Computed values

compound & symmetry & functional & cell volume per atom [Å^3/atom] & measured \\
\hline
rhombohedral Cu3SbSe3 & R-3 & r2SCANh & 21 & Cu3SbSe3 (Pnma): volume = 20.70 Å³/atom (diffraction) \\